Calculated properties

| Compound | Space group | System | Method | Remark | Result | lab value |
|---|---|---|---|---|---|---|
| Ba₂MnTeO₆ | Fm3̄m, #225 | (001) biaxial strain, ε∥ = +1.5%, ε⊥ = 0 | HSE06 | not the ground state | max. atomic spin moment ms 4.444 Bohr magnetons; direction-averaged in-plane stress σip (positive for tension) 3.819 GPa | unstrained Ba2MnTeO6 (Fm-3m): ordered moment 4.34 μB (for Mn, 2.1 K, neutron powder diffraction) |
| ilmenite-type ZnSiO3 | R-3 | at 2.5 GPa | LDA | - | computed VBM–CBM gap 4.00 eV | - |